In the lab, unstrained CoFeTiSi (F-43m) shows a saturation moment per atom of 0.3108 μB (magnetometry). Calculations on CoFeTiSi (space group #216) (biaxial ε∥ = +1.5%, (001) plane) with WC yield a magnetic moment of 0.25 μ_B/atom.
With PET-OMat-S (machine-learned potential), we obtain for Cu2S3 (space group #43) a formation enthalpy of -0.03 eV/atom.
Calculations on CrRbSe2 (space group #160) with MACE-MPA-0 (machine-learned potential) yield a mean atomic volume of 25.3 Å³ per atom.
With SOGGA, we obtain for ordered Ta0.5Nb0.5Au4 (space group #65) a formation enthalpy of -0.10 eV/atom.
With PBEsol, we obtain for ordered Mg0.8Zn0.2O (space group #71) (biaxial ε∥ = -3%, (010) plane) (remark: without LO-TO splitting) a highest optical phonon frequency at Γ of 664 cm^-1.
Calculations on InAg5 (space group #155) with PBEsol yield an electron-phonon resistivity at 300 K of 4.7 micro-ohm cm.
Calculations on Mo2W2S7Se (space group #156) (biaxial ε∥ = -1.5%, (0001) plane) with PET-OMAD-S+D3(BJ) (machine-learned potential) yield a frequency of the lowest Γ-point optical mode (negative values denote imaginary frequencies) of 23.71 cm^-1.
With r2SCAN, we obtain for SnO2 (space group #62) a frequency of the lowest Γ-point optical mode (negative values denote imaginary frequencies) of 89.26 cm^-1.
Calculations on AlBN2 (space group P-4m2) with LAK yield a calculated Eg of 4.05 eV.
With r2SCAN, we obtain for TlCaO6Br (space group #149) (remark: without LO-TO splitting) a highest optical phonon frequency at Γ of 640 cm^-1.
With PBEsol, we obtain for LiScAuIn (space group F-43m) a formation enthalpy of -0.66 eV/atom.
Calculations on Zn2ScGe (space group #123) with HSE06 yield a formation enthalpy of -0.45 eV/atom.